Calculations on diamond cubic Sn with WC yield a B0 of 43 GPa. Experiment gives it a bulk modulus of 42.6 GPa (α (diamond cubic)). Calculations on CdZnCl4 [I-4] with PET-MAD-S 1.6 (machine-learned potential) yield a B0 of 7 GPa. With MACE-MPA-0 (machine-learned potential), we obtain for RhNi5Al6 [P4/mmm] a B0 of 176 GPa. Calculations on rock-salt CrN with AM05 (remark: not the ground state; doubtful) yield a B0 of 260 GPa. As measured, it has a bulk modulus of 257 GPa (powder, 300 K, synchrotron X-ray diffraction in a large-volume press). Calculations on LiGe3P3 [Pmc21] with SevenNet-l3i5 (machine-learned potential) yield a B0 of 31 GPa. With PET-OMat-S+D3(BJ) (machine-learned potential), we obtain for YScInN3 [Cmmm] a B0 of 168 GPa. With DFT (PBE), we obtain for RuWMo2 [Fm-3m] a B0 of 274 GPa. With DFT (PBE), we obtain for wurtzite GaSb a B0 of 46 GPa. Measurements on GaSb (zincblende, F-43m) find a bulk modulus of 56.9 GPa (elastic constants).